Calculated properties

## aluminum vanadium nitride Al$_3$V$_3$N$_8$ in P$\bar{6}$, no. 174
r2SCAN meta-GGA results
average volume per atom: 12.4 Å³/atom

## ordered InTe$_{0.125}$S$_{0.125}$Se$_{0.75}$ in Cm, no. 8, +0.8% biaxial strain in the (100) plane
r²SCAN+D3(BJ) results
effective mass of electrons: 0.12 m₀

## Ir-Co compound IrCo$_2$ in P$\bar{3}$m1, no. 164
MACE-MPA-0 (machine-learned potential) results
remark: not the ground state
Hill shear modulus: 137.0 GPa
Young's modulus (Voigt–Reuss–Hill average): 349.3 GPa
elastic stiffness c11: 492.4 GPa
elastic stiffness c12: 178.5 GPa
elastic stiffness c13: 135.7 GPa
elastic stiffness c33: 445.0 GPa

## MoSe$_2$SnTe$_2$, atomically thin sheet
HSEsol results
calculated bandgap energy: 0.00 eV

## HfSi5C3Ge3 in Pm
DFT (PBEsol) results
density of states within about 0.4 eV of the Fermi energy: 0.304 states/eV per atom

## ordered Sn$_{0.0625}$Si$_{0.25}$Ge$_{0.6875}$ in Pm, no. 6, +2% biaxial strain in the (010) plane
r2SCAN meta-GGA results
unit-cell parameter a: 7.057 angstrom
b: 3.972 angstrom
cell parameter along the c axis: 13.40 angstrom
volumetric mass density: 4.554 g/cm3
⟨d$_{NN}$⟩: 2.444 angstrom
shortest bond length from Si to its first coordination sphere: 2.352 angstrom

## Ba$_2$O$_6$SbV in Fm$\bar{3}$m, no. 225
DFT (PBE) results
density of states within about 0.2 eV of the Fermi energy: 0.550 states/eV per atom
spin polarisation in the vicinity of the Fermi level: 99.93 %
maximum local spin moment: 1.520 μB

## calcium tin zirconium oxide Ca$_2$SnZrO$_6$ in Fm$\bar{3}$m, no. 225, at 20 GPa
DFT (PBEsol) results
average volume per atom: 12.1 Å³/atom

## Hf-Mo compound Hf$_2$Mo in P$\bar{3}$m1, no. 164, at 1 GPa
DFT (PBE) results
unit-cell parameter a: 3.156 angstrom
cell parameter along the c axis: 14.13 angstrom
volumetric mass density: 12.34 g/cm3
⟨d$_{NN}$⟩: 2.882 angstrom
average of the 3 shortest interatomic distances from the Mo site: 2.584 angstrom

## B$_3$NP$_2$ in P3m1, no. 156
PET-MAD-S 1.6 (machine-learned potential) results
Hill shear modulus: 146.6 GPa
Young's modulus (Voigt–Reuss–Hill average): 354.6 GPa
elastic stiffness c11: 359.2 GPa
elastic stiffness c12: 145.5 GPa
elastic stiffness c13: 67.51 GPa
elastic stiffness c33: 559.0 GPa

## ordered Ge$_{0.25}$Si$_{0.75}$ in P$\bar{4}$m2, no. 115
PET-OMAD-S (machine-learned potential) results
Hill shear modulus: 48.02 GPa
Young's modulus (Voigt–Reuss–Hill average): 120.6 GPa
elastic stiffness c11: 154.2 GPa
elastic stiffness c12: 33.87 GPa
elastic stiffness c13: 59.05 GPa
elastic stiffness c33: 128.2 GPa

## sodium nickel oxide Na$_6$Ni$_2$O$_5$ in P4$_2$/mnm, no. 136
PBE+U results
average volume per atom: 15.2 Å³/atom

## GaAlN2 in Pmn21, at 2 GPa
DFT (PBEsol) results
average volume per atom: 10.8 Å³/atom

## trigonal Te in P3221, +1.6% uniaxial strain along [11-20]
r²SCAN+D3(BJ)-ATM results
total energy per atom referenced to zero strain: 0.425 meV per atom
uniaxial stress (+ tensile, − compressive): 0.244 GPa

## yttrium scandium nitride YSc$_4$N$_5$ in C2/m, no. 12
DFT (PBE) results
unit-cell parameter a: 10.79 angstrom
b: 3.253 angstrom
cell parameter along the c axis: 7.981 angstrom
volumetric mass density: 4.613 g/cm3
⟨d$_{NN}$⟩: 2.240 angstrom
β (conventional cell): 119.5 degrees

## Au (gold)
WC results
average volume per atom: 17.1 Å³/atom
measured: volume 16.88 Å³/atom (293 K, diffraction)